Calculated properties

DFT-PBEsol run on ZnHgSSe (R3m), +2% strain along the [0001] axis, no transverse cell relaxation finished: energy relative to the unstrained cell = 2.943 meV/atom, uniaxial stress, positive in tension = 2.106 GPa
r²SCAN+rVV10 run on Cu3Au-type Au3Pd (remark: doubtful) finished: mean Fermi velocity = 9.525 10⁵ m/s
revTPSS run on WSe3 (Pm-3m) (remark: doubtful: it includes the strain energy of another functional's geometry) finished: formation energy = 0.29 eV/atom
PBE0@PBE run on boron nitride (BN) (P63/mmc), NiAs-type before relaxation finished: calculated band gap = 3.29 eV; vs measured: BN (hexagonal, P63/mmc): band gap = 6.4 eV (approximate)
PET-OMAD-S (machine-learned potential) run on Ag3Zn3Ge2 (Pmm2), +0.8% biaxial strain in the (001) plane finished: energy relative to the unstrained cell = 0.576 meV/atom, mean in-plane stress, positive in tension = 0.713 GPa
DFT-PBE run on Ga4ScYN6 (Cm) (remark: doubtful) finished: hole mass (harmonic mean over directions) = 1.489 m_e
DFT-PBEsol run on PdPtCoFe (Pmmm) finished: density = 13.26 g/cm³, mean distance to the nearest neighbour = 2.634 Å, lattice constant a = 3.701 Å, lattice constant b = 3.748 Å, lattice constant c = 3.758 Å, mean distance from the Pd site to its 12 nearest neighbours = 2.642 Å
revTPSS run on HfBaNCl (R3m) (remark: doubtful: it includes the strain energy of another functional's geometry) finished: formation energy = -1.29 eV/atom
DFT-PBE run on MgZnO2 (P-4m2) finished: lattice constant a = 3.282 Å, lattice constant c = 4.548 Å, density = 4.125 g/cm³, mean distance to the nearest neighbour = 1.991 Å
PBEsol+D3 run on SnCdO2 (P4mm), at 3 GPa (remark: doubtful: the gap is so narrow that the bands may be crossed or inverted) finished: calculated smallest direct gap = 0.914 eV
DFT-PBEsol run on hcp cobalt metal, at 20 GPa (remark: without LO-TO splitting) finished: highest zone-center phonon frequency = 329 cm-1
SevenNet-0+D3(BJ) (machine-learned potential) run on GeSiC2 (P-4m2), biaxially strained by -1.5% in the (001) plane finished: energy relative to the unstrained cell = 4.555 meV/atom, mean in-plane stress, positive in tension = -4.470 GPa
DFT-PBEsol run on FeAl (Pm-3m), +2% biaxial strain in the (110) plane, other dimensions held finished: net magnetic moment = 0.36 μB/atom
PBE+D3(BJ) run on VPtSe4 (C2/m), +1.2% biaxial strain in the (100) plane finished: longest distance from Pt to its first shell of neighbours = 2.545 Å, strain normal to the (100) plane = -1.284 %
DFT (LDA) run on ZnHgSTe (P3m1) finished: formation energy = -0.39 eV/atom
GW (G₀W₀@PBE) run on GeSi3O8 (Pmmm) finished: calculated smallest direct gap = 6.643 eV
DFT (LDA) run on SnSi3 (R3), at the lattice parameters of GeSi3 (remark: doubtful: the gap is so narrow that the bands may be crossed or inverted) finished: calculated band gap = 0.06 eV
rev-vdW-DF2 run on iron tribromide (FeBr3) (R-3) (remark: not the ground state) finished: density of states within about 0.2 eV of the Fermi level = 0.748 states/eV per atom, spin polarisation near the Fermi level = -5.62 %, largest spin moment on one atom = 3.694 μB; vs measured: ordered moment = 4.9 μB (single crystal, for Fe, 4.8 K, single-crystal neutron diffraction)
HSE03 run on SrGeTi2O6 (P4mm) finished: calculated band gap = 2.15 eV
DFT-PBE run on Ni2Fe4Sr3Ge6 (Immm) finished: volume = 18.1 Å³/atom
MACE-MPA-0 (machine-learned potential) run on AlInSe3 (R-3c) (remark: without LO-TO splitting) finished: highest zone-center phonon frequency = 259 cm-1
DFT-HSE06 run on Rb4HCl3 (P4/mmm) finished: calculated band gap = 4.34 eV
DFT-PBEsol run on ZrSc2PbO6 (R32), at 4 GPa finished: lattice constant a = 5.614 Å, lattice constant c = 13.54 Å, density = 6.525 g/cm³, mean distance to the nearest neighbour = 2.043 Å, shortest distance from Sc to its first shell of neighbours = 2.015 Å, longest distance from Sc to its first shell of neighbours = 2.141 Å
PBE+U run on Sr3Mn10O17 (R-3m) finished: formation energy = -2.19 eV/atom